HSE12 gives Co₂NiGe₂ (space group R3m, No. 160) (at 8 GPa) a density of states within about 0.2 eV of the Fermi level of 0.290 states/eV per atom.
rigid-ion Morse (force field) predicts that C2S (space group Fddd, No. 70) has a lowest optical phonon at the zone centre (negative if imaginary) of 94.16 cm⁻¹.
LDA predicts that Tl₂SnTe (space group I4̄2d, No. 122) has a volume of 37 Å³/atom.
r2SCAN+D3(BJ) gives Bi₄Se₃O₄ (space group Amm2, No. 38) an electron effective mass of 0.44 m_e.
GGA-PBEsol gives Mg₂Rh₄GaSi (space group P4/mmm, No. 123) an elastic constant C33 of 310.0 GPa, an elastic constant C44 of 95.02 GPa, a Poisson's ratio (Hill average) of 0.282, a longitudinal speed of sound in a polycrystal of 6.038 km/s, a transverse speed of sound in a polycrystal of 3.329 km/s and an elastic Debye temperature of 465.1 K.
GGA-PBEsol gives InAl₂PAs₂ (space group Imm2, No. 44) (at 2 GPa) a lattice constant a of 4.028 Å, a lattice constant b of 12.03 Å, a lattice constant c of 5.686 Å, a density of 4.215 g/cm³, a mean distance to the nearest neighbour of 2.402 Å and a shortest distance from In to its first shell of neighbours of 2.519 Å.
EAM (force field) gives 4H-elemental silver (space group P6₃/mmc, No. 194) (+1.2% uniaxial strain along [11-20]) an energy relative to the unstrained cell of 0.723 meV/atom and a uniaxial stress, positive in tension of 1.092 GPa.
HSE predicts that Cs₂K₂Mg₄Sb₃As (space group I4mm, No. 107) has a theoretical band gap of 1.6 eV.
GGA-PBEsol gives IrAgIn₂ (space group Pmmm, No. 47) a density of states within about 0.2 eV of the Fermi level of 0.342 states/eV per atom, a mean Fermi velocity of 7.769 10⁵ m/s, a shear modulus (Hill average) of 29.46 GPa, a Young's modulus (Hill average) of 81.93 GPa, a Drude plasma energy (mean over directions) of 5.818 eV and a resistivity times mean free path, ρλ (mean over directions) of 12.37 10⁻¹⁶ Ω m².
MACE-MPA-0 (machine-learned potential) predicts that TiZrNb₂Si₂ (space group I4mm, No. 107) has a volume of 17 Å³/atom.
HLE17 gives rock-salt sodium fluoride (-1.5% biaxial strain in the (111) plane) a theoretical band gap of 8.6 eV. Experimentally, unstrained NaF (Fm-3m) has a band gap of 11.5 eV.
MS0 gives AgHBrI (space group Pm) a formation energy of -0.2 eV/atom.
PET-OMat-S (machine-learned potential) gives ilmenite-type magnesium metagermanate (space group R3̄, No. 148) a volume of 10 Å³/atom. Experimentally, it has a volume of 9.67 Å³/atom (diffraction).
WC gives Ta₅Hg (space group P4/mmm, No. 123) (on the lattice of Zr5Hg) a density of states within about 0.2 eV of the Fermi level of 1.214 states/eV per atom.
GGA-PBEsol predicts that TlHCl₂ (space group R3̄m, No. 166) has a formation energy of -0.8 eV/atom.
r²SCAN predicts that In₅PAs₂Sb₂ (space group Imm2, No. 44) has a formation energy of -0.3 eV/atom.